Computed values

Crystal & Symmetry & Case & Theory & Remark & Atomic volume [Å³ per atom] & experiment \\
\hline
trigonal Cd$_5$O$_6$Zn & P$\bar{3}$m1 & under biaxial strain of +3% in the (0001) plane & PBEsol & - & 12.8 & - \\
cubic Fe$_3$NRh & Pm$\bar{3}$m & - & PBE & doubtful & 11.4 & - \\
Ag4CuPdIn2 & Pmm2 & - & PBE & - & 17.7 & - \\
triclinic S$_4$Se$_2$Sn$_3$ & P$\bar{1}$ & - & PET-OMAD-S+D3(BJ) (machine-learned potential) & - & 21.9 & - \\
Ga4N3Sb & P3m1 & at 2 GPa & r²SCAN+rVV10 & - & 14.8 & - \\
tetragonal ordered Ge$_{0.25}$Si$_{0.75}$ & P$\bar{4}$m2 & - & PBE & - & 21.1 & - \\
monoclinic Al$_8$C$_3$Si$_3$ & Cm & - & PBEsol & - & 14.9 & - \\
orthorhombic ditantalum pentoxide & Cmmm & +1.5% strain applied along the [001] axis & PBE & - & 14.2 & unstrained Ta2O5 (Pmmm): volume = 12.73 Å³/atom (diffraction) \\
cubic AlCu & Pm$\bar{3}$m & initial structure: CsCl type & PBEsol & - & 12.9 & AlCu (C2/m): volume = 14.03 Å³/atom (diffraction) \\
orthorhombic ordered Cd$_{0.4}$Hg$_{0.4}$Zn$_{0.2}$Te & Imm2 & - & PET-OMat-S (machine-learned potential) & - & 35.1 & - \\
cubic potassium hydride & Fm$\bar{3}$m & - & PBEsol & - & 21.6 & volume = 23.15 Å³/atom (diffraction) \\
NaBi & P4/mmm & - & vdW-DF2 & - & 31.5 & - \\